Calculated properties

Calculations on trigonal CaCuInP2 (P3m1) with HSE06 yield an atomic volume of 20.9 Å^3/atom.
Calculations on monoclinic Al(N3)Cl2 (C2/m) with r²SCAN+rVV10 yield an atomic volume of 17.4 Å^3/atom.
With r2SCAN, we obtain for orthorhombic ordered YMg0.5Cd0.5Pb (Immm) an atomic volume of 26.4 Å^3/atom.
With r2SCAN, we obtain for orthorhombic KAlS2 (Pna2_1) an atomic volume of 25.4 Å^3/atom.
Calculations on ZrSF (Pmmn) with r²SCAN+rVV10 yield an atomic volume of 18.8 Å^3/atom.
With r2SCAN, we obtain for Cs8Zr4SbF21 (P1) an atomic volume of 22.0 Å^3/atom.
With rev-vdW-DF2, we obtain for orthorhombic oxygen difluoride (OF2) (Pnma) an atomic volume of 15.2 Å^3/atom.
With HSE06, we obtain for K2HgO2 (I4/mmm) an atomic volume of 21.8 Å^3/atom. Experiment gives it a volume of 21.42 Å³/atom (diffraction).
Calculations on tetragonal RbCrSCl (P4/nmm) with r²SCAN+rVV10 yield an atomic volume of 25.5 Å^3/atom.
Calculations on rhombohedral BaCuH (R-3m) with r²SCAN+rVV10 yield an atomic volume of 22.1 Å^3/atom.
Calculations on tetragonal K2TlInTe4 (I-42m) with PBEsol yield an atomic volume of 33.5 Å^3/atom.
Calculations on Pb2SnBr6 (C2/m) with r²SCAN+rVV10 yield an atomic volume of 31.7 Å^3/atom.
With r2SCAN, we obtain for orthorhombic LaCo5P3 (Cmcm) an atomic volume of 13.1 Å^3/atom.
With r²SCAN+rVV10, we obtain for orthorhombic gallium(I) iodide (GaI) (Cmcm) an atomic volume of 31.4 Å^3/atom.
Calculations on tetragonal Mn2PtAu (P4/mmm) with PBE yield an atomic volume of 15.6 Å^3/atom.
Calculations on rhombohedral K2Mg(TeO3)2 (R-3m) with r²SCANh yield an atomic volume of 16.6 Å^3/atom.
Calculations on orthorhombic CsAgI2 (Cmc2_1) with r2SCAN yield an atomic volume of 42.2 Å^3/atom.
With r²SCAN+rVV10, we obtain for YRh3Si2 (Imma) an atomic volume of 15.6 Å^3/atom.
Calculations on tetragonal zinc dibromide (ZnBr2) (I-42d) with r2SCAN yield an atomic volume of 30.4 Å^3/atom. In experiments on ZnBr2 (I41/acd), the volume is 29.42 Å³/atom (diffraction).
Calculations on tetragonal silicon(IV) sulfide (I-42d) with HSE06 yield an atomic volume of 22.6 Å^3/atom. In experiments on SiS2 (I-42d), the volume is 21.34 Å³/atom (diffraction).
With r²SCAN+rVV10, we obtain for hexagonal CsSnVO4 (P6_3mc) an atomic volume of 22.1 Å^3/atom.
Calculations on NaBaSeF (P4/nmm) with r²SCAN+rVV10 yield an atomic volume of 23.8 Å^3/atom.
With r2SCAN, we obtain for tetragonal Re3Be2Al (P4/mmm) an atomic volume of 12.3 Å^3/atom.
With r²SCAN+rVV10, we obtain for monoclinic caesium dimolybdate (Cs2Mo2O7) (P2_1/c) an atomic volume of 16.7 Å^3/atom. In the lab, it shows a volume of 19.39 Å³/atom (293 K, diffraction).